NaZn2(HPO4)(PO4) (P-1): calculated and measured properties

Volume. Calculations give 12.79 Å³/atom with r2SCAN and 12.52 Å³/atom with r²SCAN+rVV10. In the lab it is 12.90 Å³/atom (297 K, diffraction).